Within DFT-LDA, CsNbCl6 (space group R-3) (at 8 GPa) is found to have a calculated energy gap of 1.68 eV.

indium oxide (InO) (space group I4/mmm) was studied in LAK, where its calculated energy gap equals 1.26 eV.

Within DD-r2SCANH, TlGeSbBr6 (space group P312) is found to have a calculated energy gap of 3.32 eV.

magnesium scandium tin oxide (MgSc2SnO6) (space group R3) was studied in HSE, where its calculated energy gap equals 5.58 eV.

Within r²SCAN, InBN2 (space group P-4m2) (at 4.5 GPa) is found to have a calculated energy gap of 1.19 eV.

NbRuAs (space group F-43m) was studied in DFT-LDA, where its calculated energy gap equals 0.23 eV.

Within HSE, palladium gold oxide (PdAuO2) (space group P6_3/mmc) is found to have a calculated energy gap of 0.00 eV.

CdPbGeO4 (space group Pmc21) (-0.8% biaxial strain in the (100) plane) was studied in MN15-L, where its calculated energy gap equals 0.00 eV.

Within HSE12s, Ga3P2As (space group Imm2) (on the lattice of Al3P2As) is found to have a calculated energy gap of 2.13 eV.

MgCu2SiS4 (space group Pmn2_1) (+1% biaxial strain in the (001) plane) was studied in HSE, where its calculated energy gap equals 3.04 eV. Measurements on unstrained MgCu2SiS4 (Pmn21) find a band gap of 3.2 eV (powder, UV/Vis/NIR diffuse reflectance).

cesium lithium thallium chloride (Cs2LiTlCl6) (space group Fm-3m) was studied in HSE, where its calculated energy gap equals 2.87 eV.

SrCaNI (space group P6_3mc) was studied in DD-PBE0, where its calculated energy gap equals 3.43 eV.

TlSbF6 (space group C2/m) (+1% biaxial strain in the (001) plane, other dimensions held) was studied in HSE, where its calculated energy gap equals 5.42 eV.

Within N12, cesium rubidium potassium hydride (CsRb2KH4) (space group P4/mmm) (-4.5% biaxial strain in the (001) plane) is found to have a calculated energy gap of 2.24 eV.

ZrTa3Si4Te4 (space group I4mm) was studied in r2SCAN+D3(BJ)-ATM+SOC, where its calculated energy gap equals 0.00 eV.

Mg2Si (space group Fm-3m) (+2% biaxial strain in the (001) plane, other dimensions held) was studied in WC (remark: doubtful: the gap is so narrow that the bands may be crossed or inverted), where its calculated energy gap equals 0.06 eV. Measurements on unstrained Mg2Si (Fm-3m) find a band gap of 0.8 eV (approximate value).